Simulation summary

- Hg5Cd31Te28Se8 (P-4m2): r2SCAN+rVV10 formation energy -0.47 eV atom⁻¹
- orthorhombic Co$_2$WN$_3$ (Imm2): r2SCAN magnetization M 0.00 μB/atom
- rhombohedral Pb$_2$Zr$_{11}$N$_{10}$ (R$\bar{3}$m): r2SCAN formation energy -1.70 eV atom⁻¹
- orthorhombic CuMnVO$_4$ (Cmcm): r2SCAN volume per atom 11.4 Å³ per atom; vs expt.: volume 11.67 Å³/atom (293 K, diffraction)
- tetragonal Y$_4$InBi$_3$As (001) surface (P4/nmm), slab: large: the study of adsorption in BEEF-vdW (on RPBE's structures) BEEF-vdW error estimate for E$_{ads}$(H) 0.17 eV, BEEF-vdW uncertainty in the adsorption energy of CO 0.15 eV, standard deviation of E$_{ads}$(H) − E$_{ads}$(CO) over the BEEF-vdW ensemble 0.14 eV
- Pd4Al (I4/m): r2SCAN calculated electronic band gap 0.00 eV
- cubic CsHgCl$_3$ (Pm$\bar{3}$m): r2SCAN+rVV10 formation energy -1.50 eV atom⁻¹
- rhombohedral Na$_3$Ru$_4$O$_{12}$ (R$\bar{3}$): r2SCAN largest site-resolved magnetic moment 1.18 μB, magnetization 0.00 T, magnitude of the spin polarization at the Fermi level 14 %
- Pb2Al2O5 (Pbam): r2SCAN modulus of rigidity 24 GPa, Young's modulus 49 GPa
- Ag2MgGeO4 (P2/m): r2SCAN bulk elastic modulus 144 GPa
- orthorhombic ordered LiBa$_{0.5}$Sr$_{0.5}$P (Pnnm): HSE06 formation energy -1.06 eV atom⁻¹
- cubic PtTcP$_8$F$_{24}$ (P$\bar{4}$3m): r2SCAN volume per atom 17.0 Å³ per atom
- monoclinic RbGd$_2$AlTa$_2$O$_{10}$ (P2$_1$/c): r2SCAN+rVV10 magnetization M 0.00 μB/atom
- rhombohedral Ag$_4$TiGe$_3$Te$_8$ (R$\bar{3}$m): r2SCAN density 7.03 g/cc, ΔE vs. competing phases 72 meV atom⁻¹, cohesive energy (E$_{coh}$) 3.03 eV atom⁻¹, D(E$_F$) 0.38 per eV per atom
- Pt9Te7 (R3m): r2SCAN+rVV10 modulus of rigidity 27 GPa, Young's modulus 74 GPa
- monoclinic Bi$_2$Sc$_2$In$_2$S$_9$ (P2$_1$/m): r2SCAN+rVV10 calculated electronic band gap 2.12 eV
- triclinic Ca$_2$As$_2$O$_7$ (110) surface (P$\bar{1}$): r2SCAN specific surface energy 0.62 J/m²
- hexagonal Mo$_5$N$_6$ (P6$_3$/mcm): r2SCAN density 8.16 g/cc, cohesive energy (E$_{coh}$) 5.64 eV atom⁻¹
- triclinic ordered Li$_4$Sr$_{1.5}$Ca$_{1.5}$Si$_2$N$_6$ (P1), pH: 7: a Pourbaix diagram (r2SCAN, with tabulated energies of ions and oxides) Pourbaix decomposition energy at pH 7 and 1.23 V 3.23 eV atom⁻¹, fraction of atoms, not counting oxygen and hydrogen, that pass into solution or the gas phase at pH 7 and a potential of 1.23 V 100 %, Pilling–Bedworth ratio for the O-containing solids formed at pH 7 and 1.23 V 0.0
- tetragonal SrCu$_{16}$Be$_7$Si$_8$Te$_{32}$ (P$\bar{4}$2m): HSEsol magnetization M 0.00 μB/atom
- FeAs3 (P21/c): r2SCAN calculated smallest direct gap 0.48 eV
- cubic ordered RhIn$_{0.5}$Ga$_{0.5}$ (Fm$\bar{3}$m): r2SCAN+rVV10 density 10.89 g/cc, ΔE vs. competing phases 68 meV atom⁻¹, cohesive energy (E$_{coh}$) 4.90 eV atom⁻¹, D(E$_F$) 0.49 per eV per atom
- trigonal Sr$_4$Sn$_5$As$_6$ (P3m1): r2SCAN+rVV10 volume per atom 28.7 Å³ per atom
- La3WO6Cl3 (P63/m), (10-10) surface: r2SCAN+rVV10 specific surface energy 0.69 J/m²
- orthorhombic In$_2$AlO$_4$F (Pnma): r2SCAN+rVV10 volume per atom 11.3 Å³ per atom
- monoclinic ordered Ba$_2$Sn$_{0.5}$Ge$_{0.5}$ (P2$_1$/m): r2SCAN formation energy -0.70 eV atom⁻¹
- Li2HgGaAlS5 (C2): r2SCAN bulk elastic modulus 48 GPa
- orthorhombic LiCu$_2$Cd$_2$In$_3$Se$_8$ (Pmm2): r2SCAN+rVV10 bulk elastic modulus 52 GPa
- cubic Th$_2$Pd$_6$B (Fm$\bar{3}$m): r2SCAN bulk elastic modulus 144 GPa
- uzonite (As$_4$S$_5$): HSE06 calculated smallest direct gap 2.79 eV
- cubic ordered V$_3$Ge$_{0.5}$Si$_{0.5}$ (Pm$\bar{3}$): r2SCAN (remark: the magnetic order is undecided) largest site-resolved magnetic moment 0.16 μB, magnetization 0.15 T, magnitude of the spin polarization at the Fermi level 43 %, energy gain of the FM state over the most stable alternative spin configuration 4 meV per magnetic atom
- hexagonal ordered B$_2$Se$_{1.5}$S$_{1.5}$ (P$\bar{6}$2c): optB86b-vdW volume per atom 22.9 Å³ per atom